Calculated properties

r2SCAN meta-GGA predicts that monoclinic ordered Mo$_{1.5}$W$_{0.5}$S$_{3}$ (Pm) has a density of states within about 0.4 eV of the Fermi level of 0.359 states/eV per atom and an energy of mixing from Mo2S3 and W2S3 in the P21/m structure of -10.69 meV/atom.
r2SCAN meta-GGA gives cubic HfFe$_{4}$Ni intermetallic (F-43m) a bulk modulus of 161 GPa.
BEEF-vdW gives a neutral W vacancy (next to 8 Pt and 4 W) in orthorhombic WPt intermetallic (Amm2) (36-atom cell, Pt-rich) (remark: doubtful: it includes the strain energy of another functional's geometry) a defect formation energy of 2.31 eV.
HSE06 hybrid DFT gives Cu replacing Ge in tetragonal As$_{2}$GeLa$_{4}$ (I-42d) (1 in 4) a substitution energy of 2.25 eV.
HSE06 hybrid DFT gives rhombohedral indium gallium zinc oxide (InGaZnO$_{4}$) (R3m) a calculated widest gap near the Fermi level of 3.008 eV and a calculated gap between filled and empty levels of 3.008 eV. In experiments on InGaZnO4 (R-3m), the band gap is 3.27 eV (powder, optical gap).
HSE06 hybrid DFT gives Pd replacing Cu in orthorhombic AgCu$_{2}$PS$_{4}$ (Pmn2$_{1}$) (25% Pd) (remark: doubtful) a calculated widest gap near the Fermi level of 1.159 eV.
DFT (PBEsol) predicts that the (001) face of monoclinic uranium copper oxide (UCuO$_{4}$) (P2$_{1}$/c) (11.4 Å film) has a density of states within about 0.2 eV of the Fermi level of 0.587 states/eV per atom.
DFT (PBEsol) predicts that tetragonal Ti$_{3}$VCo$_{4}$ intermetallic (P4/mmm) has a volume of 12.4 Å³/atom.
PET-OMat-S+D3(BJ) (machine-learned potential) predicts that Cu2SnCl6 (R-3) (remark: without LO-TO splitting) has a top optical phonon of 288 cm-1.
DFT-LDA predicts that the (11-20) face of rhombohedral magnesium titanium oxide (MgTi$_{3}$O$_{6}$) (R-3) (10.3 Å film) has a calculated band gap of 0.36 eV.
DFT (PBEsol) gives K2I3Br (C2/m) a density of 3.004 g/cm³, a mean distance to the nearest neighbour of 3.110 Å, a lattice constant a of 9.525 Å, a lattice constant b of 5.200 Å, a lattice constant c of 12.76 Å and a β of the conventional cell of 109.4 °.
HSE06 hybrid DFT gives Ag substituting for Ni in Ca2Ni6GeC (R-3m) (1 in 24) a density of states within about 0.4 eV of the Fermi level of 0.364 states/eV per atom.